Computed values

crystal; symmetry; method; K_0 [GPa]; experiment
Rb2In2As2O; C2/m; MACE-MPA-0 (machine-learned potential); 25; -
Ga6Se5S; Cm; SevenNet-l3i5+D3(BJ) (machine-learned potential); 34; -
Ti3Nb3Ta2C6; Pm; PET-OMAD-S (machine-learned potential); 236; -
Ba5Zn4Ga; P4/mmm; MACE-MPA-0 (machine-learned potential); 27; -
magnesium aluminum oxide; No. 63; rigid-ion Morse (force field); 233; bulk modulus = 204 GPa (powder, X-ray diffraction in a helium-loaded diamond anvil cell)
Sc6Sb5Te; No. 12; PET-MAD-S 1.6 (machine-learned potential); 63; -
FeRhCo2; I-4m2; PET-OMat-S (machine-learned potential); 138; -
Ba2Pd2SeS3; No. 6; DFT (r2SCAN); 43; -
Sc2TaBC; No. 5; DFT (r2SCAN); 124; -
Hf2Ta2C3; No. 160; PET-OMAD-S (machine-learned potential); 213; -
SrZn2F6; No. 162; SevenNet-0 (machine-learned potential); 71; -
ScZrZn2; Fm-3m; DFT-PBEsol; 100; -
Nb2Fe; No. 140; PET-OMat-S (machine-learned potential); 178; -
AgAl8; No. 139; PET-OMAD-S (machine-learned potential); 83; -
GaAl3BAs5; R3m; PET-OMAD-S+D3(BJ) (machine-learned potential); 80; -
ZrAuGe2; P4/nmm; PET-OMAD-S (machine-learned potential); 123; -